Computed values

In experiments on YbVO4 (I41/amd), the band gap is 3.79 eV (optical absorption). Calculations on YbVO4 (space group I41/amd) with MS2 yield a calculated direct gap E$_g$^dir of 0.74 eV.
With DFT (r2SCAN), we obtain for inyoite (CaB$_3$O$_3$(OH)$_5$·4H$_2$O) a calculated direct gap E$_g$^dir of 5.79 eV.
Measurements on Cu2ZnSiS4 (Pmn21) find a smallest direct gap of 3.48 eV (wurtz-stannite, single crystal, E parallel to c, extrapolated to 0 K, piezoreflectance). Calculations on Cu2ZnSiS4 (space group Pmn21) with DFT (r2SCAN) yield a calculated direct gap E$_g$^dir of 1.79 eV.
Measurements on B3 Cs1 O5 (P212121) find an optical gap of 7.42 eV (absorption edge). With r2SCAN+rVV10, we obtain for B3 Cs1 O5 (space group No. 19) a calculated direct gap E$_g$^dir of 6.10 eV.
With r2SCANh, we obtain for K2 Se6 Sn2 Zn1 (space group No. 130) a calculated direct gap E$_g$^dir of 2.63 eV.
In experiments on In2 S5 Zn2 (R3m), the band gap is 2.65 eV (IIIa, 77 K, direct, E perpendicular to c, reflection). Calculations on In2 S5 Zn2 (space group No. 160) (structure from r2SCAN with the rVV10 vdW correction) with r2SCAN0 yield a calculated direct gap E$_g$^dir of 1.68 eV.
As measured, NaVO3 (C2/c) has a band gap of 3.1 eV (powder, 295 K, diffuse reflectance). With HSE06+D3, we obtain for alpha-NaVO$_3$ a calculated direct gap E$_g$^dir of 5.04 eV.
With B3LYP, we obtain for ilmenite NaBiO$_3$ (space group No. 148) a calculated direct gap E$_g$^dir of 2.90 eV.
Calculations on CsCl-type CsAu (space group Pm-3m) (on the r2SCAN structure) with G0W0@r2SCAN, plus r2SCAN's shift by spin-orbit coupling yield a calculated direct gap E$_g$^dir of 2.69 eV.
When CsI (Pm-3m) is measured, the band gap is 6.2 eV. Calculations on CsCl-type CsI (structure from r2SCAN with the rVV10 vdW correction) with r2SCANh yield a calculated direct gap E$_g$^dir of 5.27 eV.
With r2SCAN+D3, we obtain for Na2 O3 S1 (space group No. 147) a calculated direct gap E$_g$^dir of 5.70 eV.
Measurements on LaBr3 (P63/m) find a band gap of 5.3 eV. Calculations on hexagonal LaBr$_3$ (space group No. 176) (structure from r2SCAN with the rVV10 vdW correction) with DD-RSH-CAM with spin-orbit coupling yield a calculated direct gap E$_g$^dir of 5.44 eV.